compound  space group  system  method  remark  result  experimental value
tetragonal Al$_{4}$PAsSb$_{2}$  I$\bar{4}$2m, #121  -  PET-OMat-S+D3(BJ) (machine-learned potential)  -  elastic constant C$_{44}$ 44.31 GPa; ν (Hill average) 0.278; Vickers hardness (empirical model) 5.196 GPa; polycrystalline longitudinal sound velocity 5.441 km s⁻¹; polycrystalline transverse sound velocity 3.015 km s⁻¹; elastic Debye temperature θ$_{D}$ 341.6 K  -
orthorhombic MgPd$_{2}$Ca$_{2}$  Immm, #71  -  PBEsol  -  electronic DOS in a window of about ±0.2 eV centered on the Fermi energy 0.417 states/eV per atom; Hill-averaged shear modulus G$_{H}$ 26.50 GPa; Young's modulus (Voigt–Reuss–Hill average) 69.35 GPa; ν (Hill average) 0.308; polycrystalline longitudinal sound velocity 4.478 km s⁻¹; polycrystalline transverse sound velocity 2.357 km s⁻¹  -
antifluorite potassium telluride  -  -1% biaxial strain in the (001) plane  LDA  -  calculated band-gap energy 2.03 eV  -
alpha-magnesium hydride  P4$_{2}$/mnm, #136  -1% uniaxial strain along [110]  PBEsol on HSE06 bands + spin-orbit coupling  -  spherically averaged electron mobility μ$_{n}$ (300 K) 296.8 cm2/V·s; electron mobility parallel to the applied stress at 300 K 213.6 cm2/V·s; average μ$_{e}$ perpendicular to the stress direction at T = 300 K 338.4 cm2/V·s  -
rhombohedral sodium azide  R$\bar{3}$m, #166  -  PBEsol  -  CBM effective mass 1.47 mₑ  -
lonsdaleite silicon  -  -  PW91  -  calculated band-gap energy 0.52 eV  band gap = 1.2 eV (4-layer polytype, optical transmission)
tetragonal AlNiCoTa  P4mm, #99  -  PBEsol  without LO-TO splitting  highest-frequency Γ mode without LO–TO splitting 339 cm^-1  -
α-NaFeO2-type potassium bismuth sulfide  -  -  LDA  -  calculated band-gap energy 1.36 eV  band gap = 1.55 eV (powder, diffuse reflectance)